Calculated properties

- Li4CaBi2 (R-3m): PET-OMat-S+D3(BJ) (machine-learned potential) (remark: without LO-TO splitting) ω_max(Γ) 397 1/cm
- Ta7Pt (I4/mmm): PET-MAD-S 1.6 (machine-learned potential) (remark: without LO-TO splitting) ω_max(Γ) 166 1/cm
- Sr2AuP (Fm-3m): PBEsol (remark: without LO-TO splitting) ω_max(Γ) 155 1/cm
- BaTiP2S8 (P-3), (0001)-plane biaxial strain: +1.5%: PBEsol (remark: without LO-TO splitting) ω_max(Γ) 596 1/cm
- ordered YAl0.5In0.5Br4 (P-1): rVV10 (remark: without LO-TO splitting) ω_max(Γ) 206 1/cm
- RbCdP (P-6m2): PET-OMAD-S (machine-learned potential) (remark: without LO-TO splitting) ω_max(Γ) 269 1/cm
- LiZrPtIn (F-43m): MACE-MPA-0 (machine-learned potential) (remark: without LO-TO splitting) ω_max(Γ) 380 1/cm
- K2PbHfTe4 (P2/m), 2 GPa: BEEF-vdW (remark: without LO-TO splitting) ω_max(Γ) 165 1/cm
- Al4NP2As (P-4m2): r2SCAN (remark: without LO-TO splitting) ω_max(Γ) 529 1/cm
- chalcopyrite CuGaTe2, uniaxial [001] strain of +0.75%: PBEsol (remark: without LO-TO splitting) ω_max(Γ) 205 1/cm
- ordered Ba0.5Sr0.5CaOS (P3m1): PBEsol (remark: without LO-TO splitting) ω_max(Γ) 549 1/cm
- Ti2InN (P6_3/mmc): r2SCAN (remark: without LO-TO splitting) ω_max(Γ) 576 1/cm
- FePdPt2 (P4/mmm), uniaxial [110] strain of -1.5%: EAM (force field) (remark: without LO-TO splitting) ω_max(Γ) 229 1/cm
- CdIr2Sn2 (P-3m1), biaxially strained by +3% in the (0001) plane, cell otherwise fixed: HSE06 (remark: without LO-TO splitting) ω_max(Γ) 187 1/cm
- BaSnF6 (Fm-3m), +0.8% biaxial strain in the (001) plane: PET-MAD-S 1.6 (machine-learned potential) (remark: without LO-TO splitting) ω_max(Γ) 588 1/cm
- Ga3BP4 (P-4m2), (001)-plane biaxial strain: +0.75%: MACE-MPA-0+D3(BJ) (machine-learned potential) (remark: without LO-TO splitting) ω_max(Γ) 511 1/cm
- Ca3Y (Pm-3m): PET-MAD-S 1.6 (machine-learned potential) (remark: without LO-TO splitting) ω_max(Γ) 180 1/cm
- CsAgTe (P63/mmc): SevenNet-0 (machine-learned potential) (remark: without LO-TO splitting) ω_max(Γ) 121 1/cm
- Pd3S (Cmcm): r2SCAN (remark: without LO-TO splitting) ω_max(Γ) 361 1/cm
- NaLiTlSb (R3m): AM05 (remark: doubtful: it relaxed to a cell whose proportions differ from the given one's by over 8%; without LO-TO splitting) ω_max(Γ) 363 1/cm
- ordered CdS0.2Se0.4Te0.4 (R3m): PBEsol (remark: without LO-TO splitting) ω_max(Γ) 203 1/cm
- Ca2TiO4 (Pbam): r2SCAN (remark: without LO-TO splitting) ω_max(Γ) 682 1/cm
- ordered In0.8Ga0.2As (Imm2): SevenNet-l3i5 (machine-learned potential) (remark: without LO-TO splitting) ω_max(Γ) 220 1/cm [experiment: In0.8Ga0.2As (alloy, F-43m): highest zone-centre phonon 250 cm⁻¹ (far-infrared reflectivity)]
- Y2N (I4_1/amd): PET-OMat-S (machine-learned potential) (remark: without LO-TO splitting) ω_max(Γ) 370 1/cm
- Ir3Co (Pm-3m), on the lattice of Ir3Rh: HSE12s (remark: without LO-TO splitting) ω_max(Γ) 230 1/cm
- ordered Hg0.25Zn0.75S0.25Te0.75 (P3m1), (10-10)-plane biaxial strain: +2.4%: r2SCAN (remark: without LO-TO splitting) ω_max(Γ) 291 1/cm
- D022 TaAl3 (I4/mmm), +1.5% shear strain between [100] and [001]: HSE06 (remark: without LO-TO splitting) ω_max(Γ) 364 1/cm
- ScPdP (F-43m): r2SCAN (remark: without LO-TO splitting) ω_max(Γ) 259 1/cm
- PbSnTe2 (R3m), -2.4% uniaxial strain along [1-100]: LDA (remark: without LO-TO splitting) ω_max(Γ) 142 1/cm [experiment: unstrained Pb0.5Sn0.5Te (alloy, cubic rocksalt, Fm-3m): highest zone-centre phonon 29.04 cm⁻¹ (5 K, inelastic neutron scattering)]
- Sn3Ge2Si (P3m1): PET-OMat-S (machine-learned potential) (remark: without LO-TO splitting) ω_max(Γ) 321 1/cm
- CsAg2CeCl6 (R3), in the unit cell of CsNa2CeCl6: MACE-MPA-0 (machine-learned potential) (remark: without LO-TO splitting) ω_max(Γ) 219 1/cm
- W2Ta2C3 (C2/m): HSE06 (remark: without LO-TO splitting) ω_max(Γ) 747 1/cm